First-principles data

1. AlB2-type CrB2 (P6/mmm), +2% biaxial strain in the (0001) plane, other dimensions held: AM05 electronic density of states near the Fermi level (within about 0.2 eV) 0.874 states/eV per atom, avg. Fermi velocity v<sub>F</sub> 2.706 10⁵ m/s, spin polarisation near the Fermi level 36.79 %, maximum site-projected spin moment 0.289 Bohr magnetons, strain-induced change in total energy 13.98 meV/atom, average of the two in-plane principal stresses (tension taken as positive) 14.97 GPa; vs lab value: unstrained CrB2 (hexagonal C32 (AlB2-type), P6/mmm): ordered moment 0.5 μB (single crystal, for Cr, neutron scattering)
2. In<sub>3</sub>PtPd<sub>2</sub>Zr<sub>3</sub> (P-62m, #189), fixed Ti<sub>3</sub>Pd<sub>2</sub>PtIn<sub>3</sub> cell: TASK (remark: doubtful) electronic density of states near the Fermi level (within about 0.2 eV) 0.591 states/eV per atom
3. AsInPbCl<sub>6</sub> (P312, #149), fixed ScInPbCl<sub>6</sub> cell: r2SCAN (remark: doubtful) electron band mass 0.76 m₀
4. Pt<sub>6</sub>FeCr (P4/mmm, #123): rMS-RPBEl E<sub>f</sub> -0.30 eV atom⁻¹